Computed values

r²SCAN+D3(BJ) gives substitutional P on the O site (P_O) in wurtzite BeO (1 in 36) a theoretical maximum gap around the Fermi energy of 5.028 eV and a theoretical ε(lowest unoccupied) − ε(highest occupied) of 0.000 eV. Experimentally, undoped BeO (wurtzite, P63mc) has a band gap of 10.6 eV.